Calculated properties

cubic Ba2BiTaO6 [Fm-3m], at 2.5 GPa; HSE; theoretical electronic band gap 3.65 eV [experiment: Ba2BiTaO6 (R-3): band gap 3.2 eV (film, 40 nm, optical absorption)]
tetragonal TiRh, -1.5% [001] uniaxial strain; HSE12s (remark: doubtful: the average over energy may be far from the value at the Fermi level itself, and can even change the other way); density of states within about 0.2 eV of the Fermi energy 0.800 states/eV per atom
AgIn₅ [Cmmm], -1.6% (100) biaxial strain; GGA-PBEsol; density of states within about 0.2 eV of the Fermi energy 0.427 states/eV per atom; elastic strain energy 2.492 meV atom⁻¹; direction-averaged in-plane stress σip (positive for tension) -0.886 GPa
TiCuPt₃Al [Amm2]; PBEsol+DMFT; theoretical electronic band gap 0.00 eV
Sr₂CuAuO₄ [C2/m]; HSE; theoretical density 6.838 g/cm3; average distance from each atom to its closest neighbor 2.088 angstrom; unit-cell edge length a 7.068 angstrom; unit-cell parameter b 9.528 angstrom; lattice parameter c 3.604 angstrom; β angle of the conventional unit cell 90.35 °
CaInAsSe [R3m]; SevenNet-0 (machine-learned potential) (remark: without LO-TO splitting); highest optical phonon frequency at Γ 198 cm^-1
C₆H₈N₂O₄ [P2₁/c]; r2SCAN+D4; volume 9.7 Å3/atom [experiment: volume 10.07 Å³/atom (296 K, diffraction)]
tin(II) oxide [Pmn2₁]; HSE06+D3(BJ); theoretical electronic band gap 1.84 eV [experiment: SnO (P4/nmm): band gap 0.7 eV]
wolframite-type gallium orthotantalate [P2/c]; r²SCAN; volume 10.6 Å3/atom
Mg₄LaGa₃ [P4/mmm]; HISS; volume 22.7 Å3/atom
β-elemental tin [I4₁/amd]; r²SCAN; volume 27.6 Å3/atom [experiment: volume 27.06 Å³/atom (298 K, diffraction)]
MgCu₂ZnO₄ [Pmm2]; HSE (remark: doubtful); theoretical electronic band gap 0.79 eV